Simulation summary

Within PBE, rhombohedral CaO2Sr (#166) (at a pressure of 4 GPa) is found to have a second-order elastic constant C33 of 199.0 GPa and a second-order elastic constant C44 of 73.29 GPa.

orthorhombic AsNb2P (#44) (under biaxial strain of -0.5% in the (001) plane) was studied in PBE, where its cell parameter a equals 3.367 angstrom, its length of lattice vector b equals 3.411 angstrom, its unit cell dimension c equals 11.65 angstrom, its density ρ equals 7.241 g cm⁻³, its mean nearest-neighbor separation equals 2.560 angstrom and its minimum distance from As to its nearest neighbors equals 2.606 angstrom.

Within PBE, trigonal CoRh7Ru6 (#156) (under biaxial strain of +1% in the (0001) plane) is found to have a volume of 14 Å³/atom.

monoclinic S5Ta2 (#10) was studied in RPBE (remark: doubtful: it includes the strain energy of another functional's geometry), where its total-energy difference E − E_C2/m equals 97.83 meV/atom.

Within MACE-MPA-0 (machine-learned potential), cubic CoPt (#221) is found to have an E_form of 0.1 eV/atom. Experimentally, CoPt (P4/mmm) has a formation enthalpy of -26.8 kJ/mol (ordered).

tetragonal NbO8ScSi2 (#119) (under biaxial strain of +3.6% in the (001) plane) was studied in RPBE (remark: doubtful), where its electron band mass equals 2.42 m_0.

rhombohedral Al2O6PbZr (#155) was studied in HSE06@PBE, where its calculated band-gap energy equals 3.6 eV.

Within LDA, hexagonal I2MoSb2W (#187) is found to have a volume of 23 Å³/atom.

tetragonal HfO6Sr2Ti (#123) ([110] axis strained uniaxially by +0.5%) was studied in PBEsol, where its volume equals 13 Å³/atom.

orthorhombic O4TiZr (#31) ([100]–[010] shear strain: +2.25%) was studied in PBEsol, where its mean nearest-neighbor separation equals 1.884 angstrom, its minimum distance from O to its nearest neighbors equals 1.791 angstrom and its maximum first-shell bond length around oxygen equals 2.112 angstrom.

orthorhombic BaO6Ru2Sr (#38) (under biaxial strain of -1.5% in the (100) plane) was studied in PBE, where its total magnetic moment per atom equals 0.1 μ_B/atom.

Within PBEsol, Cr2GaAs (P21) (+4.5% shear strain between [100] and [010]) is found to have a mean nearest-neighbor separation of 2.384 angstrom, a minimum distance from Ga to its nearest neighbors of 2.425 angstrom and a maximum first-shell bond length around gallium of 3.033 angstrom.

monoclinic Mo3S6Te2V (#6) ([100] axis strained uniaxially by +0.8%) was studied in rVV10, where its DOS near E_F (about ±0.4 eV) equals 0.429 states/eV per atom, its total energy per atom referenced to zero strain equals 0.585 meV/atom and its σ_uniaxial (tensile > 0) equals 1.129 GPa.

Within MACE-MPA-0 (machine-learned potential), tetragonal NbO6ScSr2 (#123) is found to have a volume of 14 Å³/atom.

A freestanding sheet of S6Sn2Ti was studied in PET-OMAD-S (machine-learned potential), where its E_form equals -0.7 eV/atom.

AgInCuSn (Pm) was studied in PBEsol, where its E_form equals 0.0 eV/atom.

Within PBEsol, monoclinic BN4ScY2 (#8) is found to have a lowest optical-branch frequency at the BZ center (negative for an imaginary mode) of 114.8 cm⁻¹, an average ε_∞ of 6.059 and a direction-averaged n(0) of 2.462.

Within PBE, hexagonal CaGa2 (#194) (at a pressure of 0.5 GPa) is found to have a volume of 22 Å³/atom.

L12 Pt3Ti (#221) (under biaxial strain of +1% in the (110) plane) was studied in PBE, where its volume equals 16 Å³/atom. Experimentally, unstrained Pt3Ti (Pm-3m) has a volume of 14.80 Å³/atom (diffraction).

Within PET-OMat-S (machine-learned potential), trigonal HgSSeZn (#156) is found to have an E_form of -0.4 eV/atom.

tetragonal CuO4Sn3 (#99) (under biaxial strain of +4.5% in the (100) plane) was studied in rev-vdW-DF2 (remark: doubtful), where its total energy per atom referenced to zero strain equals 9.813 meV/atom.

Within r2SCAN, hexagonal H6LaO6Y (#174) (under biaxial strain of +2.4% in the (0001) plane) is found to have a hole effective mass (harmonic mean over directions) of 1.104 m_0, a total energy per atom referenced to zero strain of 3.002 meV/atom and a half-trace of the in-plane stress tensor (compression negative) of 2.465 GPa.

BN (Fmm2) (+1.2% uniaxial strain along [100]) was studied in rev-vdW-DF2, where its maximum first-shell bond length around nitrogen equals 1.460 angstrom and its mean lateral strain ε_lat equals -0.226 %.

Within PBEsol, cubic Ni2O4Zn (#227) is found to have a volume of 10 Å³/atom.

Within PBEsol, tetragonal As2Fe2K (#139) ([100] axis strained uniaxially by +0.5%) is found to have a unit cell dimension c of 13.83 angstrom, a density ρ of 5.291 g cm⁻³, a mean nearest-neighbor separation of 2.512 angstrom, a minimum distance from K to its nearest neighbors of 3.335 angstrom, a maximum first-shell bond length around potassium of 3.927 angstrom and a mean lateral strain ε_lat of -0.198 %. Measurements on unstrained As2Fe2K (ThCr2Si2-type tetragonal (122-type), I4/mmm) find a = 3.841, c = 13.837 Å (powder).

CsCl-type HfRu was studied in revPBE (remark: without LO-TO splitting), where its highest Γ-point phonon frequency equals 160 cm⁻¹.

Within PBE, inverse Heusler Fe2NiSi (at a pressure of 15 GPa) is found to have a DOS near E_F (about ±0.2 eV) of 0.965 states/eV per atom, a mean carrier speed at the Fermi energy of 2.819 10⁵ m/s, a spin polarization around the Fermi energy of -49.77 % and a highest spin moment of any atom of 2.441 μB.

Within PBE+D3, rock-salt BaTe (Fm-3m) (-4.5% uniaxial strain along [111]) is found to have a calculated E_g (direct) of 1.754 eV.

A freestanding sheet of HfSe4Ta (uniaxial strain ε_yy = +2%, y in-plane and ⊥ shortest lattice vector) was studied in PBE, where its DOS near E_F (about ±0.2 eV) equals 0.379 states/eV per atom, its total energy per atom referenced to zero strain equals 3.357 meV/atom and its 2D uniaxial stress σ (positive in tension) equals 1.411 N/m.

Within PBEsol, orthorhombic PtSi (under biaxial strain of -1% in the (001) plane) is found to have a maximum first-shell bond length around platinum of 2.902 angstrom and an out-of-plane strain normal to (001) of 0.990 %.

Within HSE06, trigonal Mg3S2Se (#156) is found to have a calculated band-gap energy of 3.8 eV.

Within PBEsol, a sheet of Sb2S3 (+1.2% uniaxial strain along a shortest lattice vector) is found to have a calculated E_g (direct) of 0.942 eV.